PBEsol+U predicts that MgV$_2$O$_4$ (space group I4$_1$/amd, #141) has an average DOS within approximately ±0.4 eV of the Fermi level of 0.408 states/eV per atom and a largest atomic spin magnetic moment of 1.814 μB. Experiment gives it an ordered moment of 0.7 μB (for V, neutron diffraction).

r2SCAN+D3(BJ) gives the Bi$_\text{Sn}$ defect in HfTaSnSe$_6$ (space group P3m1, #156) (1 out of 4) an average DOS within approximately ±0.4 eV of the Fermi level of 0.284 states/eV per atom.

r²SCAN gives the V$_\text{Pd}^{×}$ defect (12-fold site) in CrPd$_5$P (space group P4/mmm, #123) (28-atom simulation cell) an average DOS within approximately ±0.4 eV of the Fermi level of 0.631 states/eV per atom, a spin polarisation of the electronic states near the Fermi level of 60.14 %, a total spin moment per cell of 15.18 μB and a largest atomic spin magnetic moment of 3.615 μB.

HSE06 gives Sn$_2$GeSi$_9$ (space group P3m1, #156) an average DOS within approximately ±0.4 eV of the Fermi level of 0.057 states/eV per atom.

HSE03 gives a neutral Se-on-Sn antisite (next to 5 S and 1 Se) in W2Sn2S7Se (space group Cm) (36-atom cell) an average DOS within approximately ±0.4 eV of the Fermi level of 0.217 states/eV per atom.

HSE06 predicts that the Fe$_\text{Pt}$ defect in PtAuCuIn (space group I$\bar{4}$m2, #119) (1 out of 8) has an average DOS within approximately ±0.4 eV of the Fermi level of 0.275 states/eV per atom, a spin polarisation of the electronic states near the Fermi level of -6.30 % and a largest atomic spin magnetic moment of 3.057 μB.

HSEsol predicts that the Pt$_\text{Ag}$ defect in Sc$_2$AgAl$_2$ (space group P4/mbm, #127) (1 out of 6) has an average DOS within approximately ±0.4 eV of the Fermi level of 0.507 states/eV per atom.

PBEsol predicts that Pd$_8$Cd$_3$Ga (space group P1, #1) has an average DOS within approximately ±0.4 eV of the Fermi level of 0.408 states/eV per atom and a mixing energy relative to Pd$_2$Cd and Pd$_2$Ga in the C2/m structure of 1.730 meV atom⁻¹.

TM gives the Ag$_\text{i}^{×}$ defect in Au$_3$Ag$_2$ (space group P4/m, #83) (30-atom simulation cell) an average DOS within approximately ±0.4 eV of the Fermi level of 0.262 states/eV per atom.

WC predicts that Pt substituting for W in WGe2 (space group I4/mmm) (1 in 9) has an average DOS within approximately ±0.4 eV of the Fermi level of 0.283 states/eV per atom.

HSE06 predicts that Pd$_3$S$_4$ (space group Fd$\bar{3}$m, #227) has an average DOS within approximately ±0.4 eV of the Fermi level of 0.219 states/eV per atom.

optB88-vdW predicts that AgAuIn$_2$Te$_8$ (space group P$\bar{1}$, #2) has an average DOS within approximately ±0.4 eV of the Fermi level of 0.423 states/eV per atom.